Within PBE, GaIn₃N₄ in P4̄3m, #215 (remark: doubtful) is found to have a shear modulus (Hill average) of 57.72 GPa, a Young's modulus (Hill average) of 151.0 GPa, an elastic constant C11 of 174.7 GPa, an elastic constant C12 of 109.5 GPa, an elastic constant C44 of 84.58 GPa and a Poisson's ratio (Hill average) of 0.308. Within PBE, Al₈Fe₄La in I4/mmm, #139 is found to have a magnetic moment of 0.45 μB/atom. In the lab, ScFe2 (P63/mmc) shows a = 4.954, c = 8.104 Å (powder, energy-dispersive XRD at zero pressure). C14 ScFe2 in P63/mmc was studied in PBEsol, where its lattice constant a equals 4.824 Å, its lattice constant c equals 7.921 Å, its density equals 6.519 g/cm³, its mean distance to the nearest neighbour equals 2.543 Å, its shortest distance from Fe to its first shell of neighbours equals 2.392 Å and its longest distance from Fe to its first shell of neighbours equals 2.432 Å. Within PBEsol, a nanosheet of Se₂Ti (+0.5% biaxial strain in its plane) is found to have a density of states within about 0.2 eV of the Fermi level of 0.298 states/eV per atom, an energy relative to the unstrained cell of 0.386 meV/atom and a mean in-plane stress, positive in tension of 0.352 N/m. Within PBEsol, Al₂LaO₆Yb in P3̄m1, #164 (at 10 GPa) is found to have an electron effective mass of 0.40 m_e. Within LAK, OPb₂Te in P4̄m2, #115 (remark: doubtful: it includes the strain energy of another functional's geometry) is found to have a formation energy of -0.19 eV/atom. Within PBE, InNi₂Sb in Fm3̄m, #225 (at 4 GPa) is found to have a density of states within about 0.2 eV of the Fermi level of 0.498 states/eV per atom and a mean Fermi velocity of 4.685 10⁵ m/s. RhRu₅ in Pmm2, #25 (+4.5% uniaxial strain along [100], other dimensions held) was studied in LDA, where its density of states within about 0.4 eV of the Fermi level equals 0.987 states/eV per atom. rhombohedral Ni₃Se₂ was studied in PBE, where its density of states within about 0.2 eV of the Fermi level equals 0.410 states/eV per atom. SiSn in Cm, #8 (-3% uniaxial strain along [010], other dimensions held) was studied in PBEsol, where its density of states within about 0.2 eV of the Fermi level equals 0.113 states/eV per atom, its energy relative to the unstrained cell equals 8.525 meV/atom and its uniaxial stress, positive in tension equals -3.318 GPa. Al₈O₈Se₃Te in C2/m, #12 (at 2.5 GPa) was studied in PET-OMAD-S (machine-learned potential), where its volume equals 15.1 Å³/atom. AgAu₄In₂Sn in Pmm2, #25 (-1.5% uniaxial strain along [100]) was studied in r2SCAN, where its longest distance from Ag to its first shell of neighbours equals 3.028 Å and its mean transverse strain equals 0.501 %. Within PET-OMAD-S+D3(BJ) (machine-learned potential), Al₂As₂In₂PSb in Pm, #6 (-1% biaxial strain in the (100) plane) is found to have an energy relative to the unstrained cell of 1.275 meV/atom and a mean in-plane stress, positive in tension of -0.812 GPa. Within PBEsol, MgTe₂Zn in R3̄m, #166 is found to have a density of states within about 0.2 eV of the Fermi level of 0.278 states/eV per atom and a mean Fermi velocity of 4.468 10⁵ m/s. Within MACE-MPA-0+D3(BJ) (machine-learned potential), AlC₂Nb in P6₃mc, #186 is found to have a formation energy of 0.20 eV/atom. Within PBEsol, Al8As7Sb in Pm (+2% biaxial strain in the (001) plane) is found to have a lowest optical phonon at the zone centre (negative if imaginary) of 54.73 cm⁻¹. Ba₂Cl₂CoO₆Se₂ in Pnnm, #58 (-0.5% uniaxial strain along [010]) was studied in PBEsol (remark: doubtful), where its hole mass (harmonic mean over directions) equals 6.569 m_e. Experimentally, unstrained PbTe (Fm-3m) has a volume of 33.90 Å³/atom (diffraction). rock-salt PbTe in Fm3̄m, #225 (+1.6% biaxial strain in the (111) plane) was studied in PBEsol, where its volume equals 33.7 Å³/atom. Within PW91, HfNb₂Si₄Ta in Pmmm, #47 (at 10 GPa) is found to have a density of states within about 0.2 eV of the Fermi level of 0.457 states/eV per atom. Experiment gives Al2O3 (R-3c) a density of 3.98 g/cm³ (ceramic, sintered) and a = 4.758 Å (sapphire). α-Al₂O₃ was studied in PBEsol, where its density equals 3.955 g/cm³, its mean distance to the nearest neighbour equals 1.861 Å, its lattice constant a equals 4.774 Å, its lattice constant c equals 13.02 Å and its mean distance from the Al site to its 6 nearest neighbours equals 1.918 Å. Within MACE-MPA-0 (machine-learned potential), AsNa₄PZn in R3m, #160 (remark: without LO-TO splitting) is found to have a highest zone-center phonon of 380 cm-1. A nanosheet of As₄S₃Se₃ was studied in PBE, where its lattice constant a equals 3.685 Å, its lattice constant b equals 9.502 Å, its mean distance to the nearest neighbour equals 2.423 Å, its height between the outermost atoms equals 5.752 Å, its shortest distance from S to its first shell of neighbours equals 2.266 Å and its longest distance from S to its first shell of neighbours equals 2.547 Å. Cs2Pb2Cl3Br3 in Cm (+1.6% biaxial strain in the (100) plane, other dimensions held) was studied in PBEsol, where its hole mass (harmonic mean over directions) equals 0.210 m_e. In the lab, GeO2 (rutile, P42/mnm) shows a band gap of 4.68 eV. GeO₂ in I4₁/amd, #141 was studied in GW (G0W0@PBEsol), where its calculated band gap equals 4.06 eV.